Computed values

crystal  symmetry  system  theory  remark  result  experiment
Li4TeO5  No. 2  -  SevenNet-0 (machine-learned potential)  -  volume per atom 9.6 Å^3/atom  volume = 9.12 Å³/atom (diffraction)
LiInBr4  No. 65  -  r2SCAN  -  calculated E_g 2.01 eV  -
ordered In0.5Ga0.5As  No. 115  on the lattice of InGaP2  r2SCAN  -  minimum optical phonon frequency ω_min at the Γ point (imaginary modes negative) 42.49 cm^-1  -
Sr2CaPb3O9  Cmmm  -  LDA  -  E_f -1.93 eV atom⁻¹  -
AlB3N2As2  No. 25  at 6 GPa  r2SCAN  -  conduction-band effective mass 0.40 mₑ  -
ordered In0.5Ga0.5P0.5As0.5  No. 8  -  PBEsol  -  E_f -0.26 eV atom⁻¹  -
ordered Sn0.5Si0.5O2  No. 12  -  PBEsol  doubtful  hole effective mass m_h* harmonically averaged over directions 3.345 mₑ  -
K4PbTe3  I4/mcm  -  PBEsol  -  E_f -0.76 eV atom⁻¹  -